DFT results

Task: estimate the rev-vdW-DF2 result for a (110)-oriented Hf3CN2 surface (No. 139) (slab thickness = 4.6 Å).
Answer: work function 2.90 eV

Task: estimate the LDA result for the (010) surface of Pt3S2Se4 (C2/m) (11.1 Å film).
Answer: work function 5.44 eV

Task: estimate the revPBE result for the (010) surface of WMoGe2Si2 (Amm2) (4.6 Å film).
Answer: work function 4.34 eV

Task: estimate the r2SCAN result for the (110) surface of TaTiC2 (P4/mmm) (6.6 Å film).
Answer: work function 3.66 eV

Task: estimate the PBE result for a (001)-oriented CrB-type molybdenum monoboride surface (slab thickness = 6.1 Å).
Answer: work function 4.30 eV

Task: estimate the r2SCAN result for a 2D slab of HfSeTe (No. 156) (2-layer stack).
Answer: work function 4.81 eV

Task: estimate the PBE+D3(BJ) result for a 2D slab of GaAlO3 (No. 160) (2-layer stack) (remark: doubtful).
Answer: work function 8.37 eV

Task: estimate the HSE06 result for a sheet of C (R-3m) (3 layers) (remark: doubtful).
Answer: work function 4.34 eV
Experiment gives C (graphene, P63/mmc) a work function of 4.5 eV (monolayer, UPS).

Task: estimate the r2SCAN result for a (010)-oriented Fe3CoPtNi surface (No. 38) (slab thickness = 3.7 Å).
Answer: work function 4.67 eV

Q: What does PBEsol give for the (100) surface of Ba3SrBi2 (Immm) (8.0 Å film)?
A: The work function is 1.62 eV.

Task: estimate the LDA result for a sheet of FeNiS2.
Answer: work function 4.93 eV

Task: estimate the PBE result for a (100)-oriented platinum dibismuthide surface (No. 139) (slab thickness = 6.8 Å).
Answer: work function 4.35 eV

Task: estimate the PBEsol result for a (010)-oriented Co4SiGe3 surface (No. 8) (slab thickness = 9.1 Å).
Answer: work function 4.92 eV

Task: estimate the PBEsol result for the (001) surface of MnP-type NiSi (Pnma) (5.5 Å film).
Answer: work function 4.32 eV
Experiment gives NiSi (Pnma) a work function of 4.84 eV.

Task: estimate the PBEsol result for a (100)-oriented HfWTe8 surface (No. 89) (slab thickness = 19.8 Å).
Answer: work function 4.86 eV

Task: estimate the r2SCAN result for a (110)-oriented Ru2FePb surface (No. 225) (slab thickness = 8.8 Å) (remark: doubtful).
Answer: work function 4.33 eV